According to WC, MgLa2CrO6 (R-3) (+1.6% biaxial strain in the (0001) plane, other dimensions held) has a calculated bandgap energy of 0.00 eV.
According to PET-OMAD-S (machine-learned potential), ordered AlP0.4As0.4Sb0.2 (R3m) has a Hill-averaged shear modulus GH of 33.83 GPa, a Young's modulus (Voigt–Reuss–Hill average) of 87.11 GPa, an elastic stiffness coefficient c11 of 117.4 GPa, an elastic stiffness coefficient c12 of 47.51 GPa, an elastic stiffness coefficient c13 of 37.93 GPa and an elastic stiffness coefficient c33 of 133.6 GPa.
At the PBEsol level, TiCa2O4 (P4122) (remark: doubtful) shows a harmonic average of the effective mass of holes over crystal directions of 2.002 m_0.
At the r2SCAN level, Al4CuIr3 (P4/mmm) shows a lattice constant a of 2.972 angstrom, a c of 12.04 angstrom, a D_calc of 11.68 g/cc and an average nearest-neighbor distance ⟨dNN⟩ of 2.580 angstrom.
At the HSE06 level, Cu3Ag7 (C2/m) shows a calculated bandgap energy of 0.00 eV.
According to SCAN+rVV10, Sn3Ge12Pb (P3m1) has an enthalpy of formation of 0.10 eV atom⁻¹.
At the PET-OMAD-S (machine-learned potential) level, GaIn6P6Sb (R3m) shows a V/N of 25.8 Å³ per atom.
At the r2SCAN+D3(BJ) level, beta-InSe (uniaxial strain ε = +2% along [0001]) (remark: without LO-TO splitting) shows a highest Γ-point phonon frequency of 228 cm⁻¹. In the lab, unstrained InSe (P63/mmc) shows a highest zone-centre phonon of 226.7 cm⁻¹ (single crystal, Raman).